Comparing methods with experiment: volume

### (NH4)2CsCr(O2)4 (I-42m)
| source | value | notes |
|---|---|---|
| r²SCAN | 10.22 Å³/atom | calculated |
| lab | 10.12 Å³/atom | 173 K, diffraction |

### Hg7SnP4Br6 (P213)
| source | value | notes |
|---|---|---|
| r2SCAN+rVV10 | 27.35 Å³/atom | calculated |
| lab | 27.06 Å³/atom | diffraction |

### SbC2N2H5F6 (P21/c)
| source | value | notes |
|---|---|---|
| LDA | 10.01 Å³/atom | calculated |
| r2SCAN+D4 | 10.86 Å³/atom | calculated |
| HSE06+D3 | 11.43 Å³/atom | calculated |
| PET-MAD-S 1.6+D3(BJ) (machine-learned potential) | 10.9 Å³/atom | calculated |
| r2SCAN+D3(BJ) | 10.81 Å³/atom | calculated |
| r2SCAN+rVV10 | 10.57 Å³/atom | calculated |
| rVV10 | 11.09 Å³/atom | calculated |
| lab | 11.39 Å³/atom | 143 K, diffraction |

### Li2Ca2Si2O7 (P6122)
| source | value | notes |
|---|---|---|
| r²SCAN | 11.84 Å³/atom | calculated |
| lab | 11.90 Å³/atom | 295 K, diffraction |

### C4H8N2O3 (P21)
| source | value | notes |
|---|---|---|
| rVV10 | 7.99 Å³/atom | calculated |
| HSE06+D3 | 7.92 Å³/atom | calculated |
| r2SCAN+D3(BJ) | 7.831 Å³/atom | calculated |
| r2SCAN+rVV10 | 7.76 Å³/atom | calculated |
| MACE-MPA-0+D3(BJ) (machine-learned potential) | 8.347 Å³/atom | calculated |
| lab | 8.03 Å³/atom | 90 K, diffraction |

### C26H16N2S2 (P-1)
| source | value | notes |
|---|---|---|
| r2SCAN+rVV10 | 9.81 Å³/atom | calculated |
| lab | 10.41 Å³/atom | 293 K, diffraction |

### B2 LuMg
| source | value | notes |
|---|---|---|
| PET-OMAD-S (machine-learned potential) | 24.58 Å³/atom | calculated |
| LDA | 23.62 Å³/atom | calculated |
| PBE | 25.83 Å³/atom | calculated |
| WC | 24.71 Å³/atom | calculated |
| PBEsol | 24.9 Å³/atom | calculated |
| PET-MAD-S 1.6 (machine-learned potential) | 25.49 Å³/atom | calculated |
| r²SCAN | 25.69 Å³/atom | calculated |
| CHGNet 0.3.0 (machine-learned potential) | 25.97 Å³/atom | calculated |
| lab | 25.33 Å³/atom | diffraction |
| lab | 25.89 Å³/atom | diffraction |

### Eu2(CO3)2(C2O4)·2H2O (Amm2)
| source | value | notes |
|---|---|---|
| r²SCAN | 13.41 Å³/atom | calculated |
| lab | 13.10 Å³/atom | 101 K, diffraction |

### SnMo6S8 (R-3)
| source | value | notes |
|---|---|---|
| GFN1-xTB (tight binding) | 18.75 Å³/atom | calculated |
| PBEsol | 17.91 Å³/atom | calculated |
| PBE | 18.85 Å³/atom | calculated |
| PET-OMat-S (machine-learned potential) | 18.85 Å³/atom | calculated |
| r²SCAN | 18.89 Å³/atom | calculated |
| SevenNet-0 (machine-learned potential) | 18.96 Å³/atom | calculated |
| PET-MAD-S 1.6 (machine-learned potential) | 18.93 Å³/atom | calculated |
| LDA | 17.64 Å³/atom | calculated |
| lab | 18.43 Å³/atom | diffraction |
| lab | 18.54 Å³/atom | diffraction |

### Pr2Zn17 (R-3m)
| source | value | notes |
|---|---|---|
| r²SCAN | 16 Å³/atom | calculated |
| PBE | 16.61 Å³/atom | calculated |
| lab | 16.58 Å³/atom | diffraction |

### EuGa4 (I4/mmm)
| source | value | notes |
|---|---|---|
| r²SCAN | 20.17 Å³/atom | calculated |
| the RPA on the volume (on r2SCAN's orbitals) | 20.08 Å³/atom | calculated |
| PBEsol | 19.58 Å³/atom | calculated |
| PBE | 20.84 Å³/atom | calculated |
| SevenNet-0 (machine-learned potential) | 20.97 Å³/atom | calculated |
| PET-OMat-S (machine-learned potential) | 20.95 Å³/atom | calculated |
| lab | 20.94 Å³/atom | diffraction |

### PuH2CP2O6 (C2/m)
| source | value | notes |
|---|---|---|
| r²SCAN | 11.69 Å³/atom | calculated |
| r2SCAN+U | 11.68 Å³/atom | calculated |
| lab | 12.05 Å³/atom | 100 K, diffraction |

### beta-Y2NCl3
| source | value | notes |
|---|---|---|
| HSE06 | 24.32 Å³/atom | calculated |
| r²SCAN | 23 Å³/atom | calculated |
| SevenNet-l3i5+D3(BJ) (machine-learned potential) | 22.16 Å³/atom | calculated |
| MS1 | 24.13 Å³/atom | calculated |
| LDA | 20.74 Å³/atom | calculated |
| r2SCAN+D3(BJ)-ATM | 22.34 Å³/atom | calculated |
| PET-OMAD-S (machine-learned potential) | 22.13 Å³/atom | calculated |
| PBEsol | 22.23 Å³/atom | calculated |
| lab | 21.86 Å³/atom | diffraction |

### HfCl4 (P2/c)
| source | value | notes |
|---|---|---|
| PBE+D3(BJ) | 27.28 Å³/atom | calculated |
| PET-OMat-S+D3(BJ) (machine-learned potential) | 27.41 Å³/atom | calculated |
| r²SCAN | 29.15 Å³/atom | calculated |
| MACE-MPA-0+D3(BJ) (machine-learned potential) | 27.79 Å³/atom | calculated |
| LDA | 24.27 Å³/atom | calculated |
| optB88-vdW | 26.45 Å³/atom | calculated |
| rev-vdW-DF2 | 26.61 Å³/atom | calculated |
| rVV10 | 26.69 Å³/atom | calculated |
| lab | 27.35 Å³/atom | diffraction |

### RbFeCl4 (Pnma)
| source | value | notes |
|---|---|---|
| r2SCAN+U+rVV10 | 29.72 Å³/atom | calculated |
| lab | 31.08 Å³/atom | 293 K, diffraction |

### BaCaVO(PO4)2 (P21/c)
| source | value | notes |
|---|---|---|
| r2SCAN+U | 13.05 Å³/atom | calculated |
| lab | 13.03 Å³/atom | diffraction |